Calculated properties

[DFT (r2SCAN)] D022-Ga3Ti: volume = 15.5 Å³/atom [lab value: volume 15.75 Å³/atom (diffraction)]
[DFT-PBEsol] PtPd2H2 (No. 160): density = 13.58 g/cm³, states at Fermi level = 0.318 per eV per atom
[the Bethe-Salpeter equation (on r2SCAN's bands)] dilithium peroxide (No. 189), gap: G0W0: binding energy of the lowest singlet exciton by the Bethe-Salpeter equation = 2.693 eV, separation of the lowest singlet from the first that isn't dark = 0.000 meV, height of the lowest singlet exciton above the lowest triplet = 1124.0 meV
[DFT (r2SCAN)] VRbB2O6 (No. 33): density = 3.19 g/cm³, energy above competing phases = 20 meV/atom, cohesive energy = 6.00 eV/atom
[HSE06 with spin-orbit coupling] Rb2Br3ClF2 (No. 107): excess of the least direct gap over the band gap by HSE06 with spin-orbit coupling = 0.00 eV, narrowing of HSE06's band gap by spin-orbit coupling = 0.05 eV
[DFT (r2SCAN)] SnCuNd3S7 (No. 173) (remark: 4f moments left out): magnetic moment = 0.00 μB/atom
[r2SCAN, for the best-conducting or the mean polarisation] Al4GaW (No. 182): energy of the lowest plasmon for the best-conducting or the mean polarisation = 18.04 eV
[hybrid DFT (HSE06)] thallous molybdate (No. 12): computed band gap = 4.16 eV